First-principles data

Formula & Symmetry & System & experiment & Method & Remark & Atomic volume [A^3/atom] \\
\hline
orthorhombic Hf2TiNbSi4 & #47 & - & - & MACE-MPA-0 (machine-learned potential) & - & 16.5 \\
anatase TiO2 & - & at p = 9 GPa & TiO2 (I41/amd) at ambient pressure: volume 11.35 Å³/atom (298 K, diffraction) & rSCAN & - & 10.9 \\
trigonal ordered Mg0.25Cd0.5Zn0.25S & #156 & under uniaxial strain of +0.8% in the [11-20] direction & - & PET-OMat-S (machine-learned potential) & - & 23.9 \\
SrAgNiAs2 & I-4m2 & - & - & GGA-PBEsol & - & 19.1 \\
cubic V6FePd & #200 & - & - & GGA-PBE & - & 13.2 \\
monoclinic ordered Zr0.5Ti0.5O2 & #13 & - & - & PET-MAD-S 1.6 (machine-learned potential) & - & 12.9 \\
trigonal PtS2 & #164 & +2% equibiaxial strain in (0001) & unstrained PtS2 (P-3m1): volume 18.26 Å³/atom (diffraction) & MACE-MPA-0+D3(BJ) (machine-learned potential) & - & 18.3 \\
trigonal ordered SnS0.5Te1.5 & #156 & - & - & rev-vdW-DF2 & - & 30.0 \\
B2 TaMo & - & +0.5% equibiaxial strain in (111) & - & GGA-PBE & - & 16.9 \\
AlNbO4 & Imm2 & - & - & GGA-PBE & - & 16.9 \\
B2 ScRu & - & under uniaxial strain of -3.6% in the [001] direction & unstrained ScRu (Pm-3m): volume 16.43 Å³/atom (diffraction) & WC & - & 15.7 \\
trigonal Cu2Al3 & #164 & - & - & GGA-PBE & - & 15.0 \\
orthorhombic Na2CuP & #63 & - & volume 20.05 Å³/atom (diffraction) & GGA-PBEsol & - & 19.2 \\
tetragonal ordered Sn0.5Ge0.5 & #119 & under uniaxial strain of -1% in the [110] direction & - & r²SCAN & - & 22.9 \\
V2RuCoSi2 & R-3m & - & - & GGA-PBEsol & - & 14.2 \\
tetragonal SrZn2Ge2 & #139 & at p = 0.5 GPa & - & MACE-MPA-0 (machine-learned potential) & - & 20.7 \\
Tl2Te5 & I4/m & - & - & PET-MAD-S 1.6 (machine-learned potential) & - & 36.7 \\
KHgCl3 & Pm-3m & - & - & PET-MAD-S 1.6 (machine-learned potential) & - & 29.2 \\
rhombohedral ordered Cd0.6Zn0.4Se & #160 & +1% equibiaxial strain in (11-20) & - & GGA-PBEsol & - & 26.1 \\
LaTaO4 & P2/c & -0.5% uniaxial strain along [001] & unstrained LaTaO4 (Cmc21): volume 13.72 Å³/atom (diffraction) & WC & - & 13.6 \\
rhombohedral Sn2CGe & #160 & - & - & GGA-PBEsol & - & 21.8 \\
Sn3Pb3C4Ge2 & P3m1 & - & - & LDA & - & 20.8 \\
B2 NiAl & Pm-3m & at 4 GPa & NiAl (Pm-3m) at ambient pressure: volume 11.96 Å³/atom (diffraction) & PBE+D2 & - & 11.5 \\
hexagonal Ni2Sn & #194 & - & - & r²SCAN & - & 13.6 \\
ZrRuN2 & R-3m & +1.5% uniaxial strain along [11-20] & - & SevenNet-0+D3(BJ) (machine-learned potential) & - & 10.6 \\
monoclinic ordered Zr0.25Ti0.75O2 & #8 & - & - & rigid-ion Morse (force field) & - & 12.2 \\
tetragonal ordered TiW0.5Mo0.5Al6 & #139 & at p = 9 GPa & - & EAM (force field) & doubtful: it relaxed to a cell whose proportions differ from the given one's by over 8% & 15.6 \\
Cu2S & P43212 & -0.5% uniaxial strain along [110] & unstrained Cu2S (P43212): volume 15.02 Å³/atom (diffraction) & r²SCAN & - & 14.5 \\
trigonal CoAl2 & #164 & - & - & EAM (force field) & doubtful: it relaxed to a cell whose proportions differ from the given one's by over 8% & 14.6 \\
rhombohedral ordered Ba0.5Sr0.5O & #166 & -3% equibiaxial strain in (0001) & - & MACE-MPA-0 (machine-learned potential) & - & 18.8 \\
InNa3Se2 & Pmmm & at 1 GPa & - & PET-OMAD-S (machine-learned potential) & - & 29.9 \\
trigonal ZnS & #156 & - & ZnS (16-layer polytype, P63mc): volume 19.78 Å³/atom (diffraction) & Stillinger-Weber (force field) & - & 19.7 \\